DFT results

formula, space group, system, method, remark, result, observed
Ni3Cd3Te4, Pm, -, PET-OMat-S (machine-learned potential), -, lowest optical phonon at the zone centre (negative if imaginary) 34.06 cm⁻¹, -
Sn2Mn4La, I4/mcm, -, PBE, -, largest spin moment on one atom 1.670 μB, -
WV2TiN4, Pmm2, -, WC, doubtful: it includes the strain energy of another functional's geometry, formation energy -1.53 eV/atom, -
SnPdNi2, Fm-3m, -, PBEsol, -, formation energy -0.26 eV/atom, -
InP (indium phosphide), -, +1% biaxial strain in the (001) plane, PET-OMat-S+D3(BJ) (machine-learned potential), -, volume 25.8 Å³/atom, unstrained InP (F-43m): volume = 25.41 Å³/atom (diffraction)
Ti3NbO8, Pmm2, -2.4% biaxial strain in the (010) plane, r²SCAN, -, "energy relative to the unstrained cell 13.10 meV/atom; mean in-plane stress, positive in tension -4.820 GPa", -
Hf3Zr2N5, I4/mmm, -, PBEsol, -, lattice constant a 3.191 Å; lattice constant c 22.62 Å; density 11.36 g/cm³; mean distance to the nearest neighbour 2.240 Å; shortest distance from Hf to its first shell of neighbours 2.227 Å; longest distance from Hf to its first shell of neighbours 2.256 Å, -
Al2IrTa, I-4m2, +2.4% uniaxial strain along [110], revTPSS, -, density of states at the Fermi level 0.569 states/eV per atom; mean Fermi velocity 3.423 10⁵ m/s, -
VSe2, -, "sheet, on the lattice of MoSe2", PBE, -, mean distance to the nearest neighbour 2.501 Å; height between the outermost atoms 3.210 Å; mean distance from the V site to its 6 nearest neighbours 2.501 Å, -
SnZrSe4, -, "2D sheet, on the lattice of ZrSnS4", PBEsol, -, mean distance to the nearest neighbour 2.664 Å; height between the outermost atoms 3.307 Å; mean distance from the Se site to its 3 nearest neighbours 2.677 Å, -
Nb3TaSe6, Pm, +1% biaxial strain in the (001) plane, PBE, -, volume 20.9 Å³/atom, -
GeSi2N4, Pm, -1.5% biaxial strain in the (001) plane, PBEsol, -, "hole mass (harmonic mean over directions) 1.293 m_e; energy relative to the unstrained cell 6.645 meV/atom; mean in-plane stress, positive in tension -6.356 GPa", -